Calculated properties

Calculations on BiMg₄N₆Nb in Cm with LAK yield a theoretical smallest direct gap of 2.212 eV. With BLYP, we obtain for Pb₄SSe₂Te in P4/mmm a formation energy of -0.61 eV per atom. With r2SCAN meta-GGA, we obtain for H₂LaO₂Y in P4̄m2 (superlattice with a 2 + 2 repeat) a formation energy of -2.43 eV per atom. With r2SCAN meta-GGA, we obtain for NbNi in P4/mmm (on the lattice of NbPt) a density of states within about 0.2 eV of the Fermi level of 0.893 states/eV per atom, a mean Fermi velocity of 4.496 10⁵ m/s, a spin polarisation near the Fermi level of -5.79 % and a largest spin moment on one atom of 0.311 μB. Calculations on AlBa₂GaSn₂Zn₄ in Amm2 with DFT (PBEsol) yield a density of states within about 0.4 eV of the Fermi level of 0.341 states/eV per atom, a shear modulus (Hill average) of 28.28 GPa, a Young's modulus (Hill average) of 72.08 GPa, a highest zone-centre vibration of the computed cell of 262.9 cm⁻¹, an energy of mixing from BaZn2AlSn and BaZn2GaSn in the I4mm structure of 0.519 meV/atom and a Poisson's ratio (Hill average) of 0.274. With r2SCAN meta-GGA, we obtain for CuP₂Zr in P4/nmm a lattice constant a of 3.597 Å, a lattice constant c of 9.319 Å, a density of 5.969 g/cm³ and a mean distance to the nearest neighbour of 2.516 Å. Calculations on TaCu5 in P-62m with PET-MAD-S 1.6 (machine-learned potential) yield an elastic constant C44 of 46.55 GPa, a Poisson's ratio (Hill average) of 0.318, a longitudinal speed of sound in a polycrystal of 4.721 km/s, a transverse speed of sound in a polycrystal of 2.440 km/s and an elastic Debye temperature of 348.9 K. Calculations on CuGeTi₂ in P4/mmm with HSEsol yield a density of states within about 0.2 eV of the Fermi level of 0.676 states/eV per atom and a mean Fermi velocity of 3.422 10⁵ m/s. With PET-MAD-S 1.6 (machine-learned potential), we obtain for Ca₂NaP₂Rb in P4mm a lowest optical phonon at the zone centre (negative if imaginary) of 25.26 cm⁻¹. Calculations on AcScTeO6 in P312 (+1% uniaxial strain along [0001]) with HSE06 hybrid DFT yield a lowest optical phonon at the zone centre (negative if imaginary) of 103.3 cm⁻¹. With LC-ωPBE, we obtain for Tl2SBr3Cl3 in Fmm2 (remark: doubtful: the cell and its end members may not have kept one structure) an energy of mixing from Tl2SCl6 and Tl2SBr6 in the Fm-3m structure of 2.887 meV/atom. Calculations on NbTaW in Amm2 with DFT (PBEsol) (remark: without LO-TO splitting) yield a highest zone-center phonon of 232 cm⁻¹. With r2SCAN0, we obtain for AgCl₃Mg in R3̄ ((0001) plane strained biaxially by +3%) a theoretical smallest direct gap of 5.787 eV. With PBEsol+SOC, we obtain for CrSbF6 in R-3 a largest spin moment on one atom of 2.808 μB and a largest orbital moment on one atom, in size of 0.047 μB. Calculations on F₆MnV in R3̄ with DFT (PBEsol) (remark: without LO-TO splitting) yield a highest zone-center phonon of 514 cm⁻¹. With HSE06 hybrid DFT, we obtain for CaIn₂Mg₆ in P4/mmm a density of states within about 0.2 eV of the Fermi level of 0.356 states/eV per atom. With vdW-DF3-opt1, we obtain for HNaS in P2₁/m a volume of 16.5 Å³ per atom. With MS-PBEl, we obtain for pyrite-type O₂Si a volume of 7.4 Å³ per atom. When O2Si (P3221) is measured, the volume is 12.57 Å³/atom (diffraction). Calculations on Pb₂Se₄SnZn in Pm with r2SCAN meta-GGA yield a volume of 31.4 Å³ per atom. Calculations on CoGeTa in P4/nmm (+0.75% uniaxial strain parallel to [001]) with DFT (PBEsol) yield a volume of 13.9 Å³ per atom. Calculations on Co₂InTi in Fm3̄m with r2SCAN meta-GGA (remark: doubtful) yield a formation energy of -0.25 eV per atom. Calculations on TaMo3S4Se4 in P3m1 with rVV10 yield a formation energy of -0.78 eV per atom. Calculations on TaRuIrAl in Pmmm with DFT (PBEsol) (remark: without LO-TO splitting) yield a highest zone-center phonon of 315 cm⁻¹. With PBEsol+U, we obtain for InOScYb₂ in P4/mmm a volume of 19.3 Å³ per atom.